Simulation summary

## In3Ga3Sb5As in Cm
GGA-PBEsol results
average volume per atom: 30.5 Å³/atom

## MoWB8 in P-1
GGA-PBEsol results
average volume per atom: 8.4 Å³/atom

## Al2AsSb in No. 8
PBE+D3(BJ) results
average volume per atom: 25.9 Å³/atom

## HfGe2SiO8 in No. 10
r²SCAN results
average volume per atom: 9.7 Å³/atom

## RuZnB4 in Pmm2
GGA-PBE results
average volume per atom: 9.2 Å³/atom

## Bi2Se3 (bismuth selenide) in No. 62
GGA-PBEsol results
average volume per atom: 27.4 Å³/atom
measured: volume 28.11 Å³/atom (diffraction)

## ZrTiSi2O8 in P1
MACE-MPA-0 (machine-learned potential) results
average volume per atom: 20.6 Å³/atom

## Mo2S3Se in P21/m
PBE+D3(BJ) results
average volume per atom: 17.9 Å³/atom

## AlCuCo in No. 156
EAM (force field) results
remark: doubtful: it relaxed to a cell whose proportions differ from the given one's by over 8%
average volume per atom: 13.1 Å³/atom

## Co2MnGe in No. 225
GGA-PBEsol results
average volume per atom: 11.3 Å³/atom

## Cu2SrSb2 in No. 129
MACE-MPA-0 (machine-learned potential) results
average volume per atom: 23.0 Å³/atom

## KHInBP2O9 in P-1
GGA-PBE results
average volume per atom: 12.6 Å³/atom

## hafnon (hafnium silicate)
MACE-MPA-0 (machine-learned potential) results
average volume per atom: 11.0 Å³/atom
measured: volume 10.73 Å³/atom (diffraction)

## Sn3Ge in No. 15
MACE-MPA-0 (machine-learned potential) results
average volume per atom: 26.1 Å³/atom

## A15 vanadium-gallium
SevenNet-0 (machine-learned potential) results
average volume per atom: 13.7 Å³/atom

## Fe6NbGe6 in No. 191
GGA-PBE results
average volume per atom: 13.6 Å³/atom
measured: volume 13.40 Å³/atom (diffraction)

## MgO (magnesium oxide) in No. 136
MACE-MPA-0 (machine-learned potential) results
average volume per atom: 12.7 Å³/atom
measured: MgO (Fm-3m): volume 9.34 Å³/atom (300 K, diffraction)

## γ′-AlCu3
EAM (force field) results
average volume per atom: 12.4 Å³/atom

## NiTi3Si4 in No. 6
GGA-PBEsol results
average volume per atom: 13.7 Å³/atom

## LiSbSeS in No. 9
PET-OMat-S (machine-learned potential) results
average volume per atom: 23.5 Å³/atom

## rock salt silver chloride
GGA-PBEsol results
average volume per atom: 20.2 Å³/atom
measured: volume 21.33 Å³/atom (diffraction)

## SrBaF4 in No. 166
GGA-PBE results
average volume per atom: 18.6 Å³/atom

## Sn2SiGe3 in No. 156
PET-MAD-S 1.6 (machine-learned potential) results
average volume per atom: 26.5 Å³/atom

## Al2Sc3N5 in No. 12
SevenNet-0 (machine-learned potential) results
average volume per atom: 10.4 Å³/atom

## CoIrPdNi5Si8 in Pm
GGA-PBEsol results
average volume per atom: 12.4 Å³/atom

## Rh5Pt3 in No. 139
PET-OMAD-S (machine-learned potential) results
average volume per atom: 14.0 Å³/atom

## BSb in F-43m
r²SCAN results
average volume per atom: 18.2 Å³/atom

## delafossite copper indium oxide in No. 166
GGA-PBEsol results
average volume per atom: 13.6 Å³/atom
measured: volume 13.60 Å³/atom (diffraction)

## Hf3TiO8 in C222
GGA-PBEsol results
average volume per atom: 13.2 Å³/atom

## Ta2Nb2MoWP6 in Amm2
GGA-PBEsol results
average volume per atom: 15.1 Å³/atom

## Cd3Mg3Te5S in No. 157
PET-MAD-S 1.6+D3(BJ) (machine-learned potential) results
average volume per atom: 31.8 Å³/atom

## orthorhombic NiTiSi
PET-OMat-S (machine-learned potential) results
average volume per atom: 13.2 Å³/atom
measured: volume 13.19 Å³/atom (diffraction)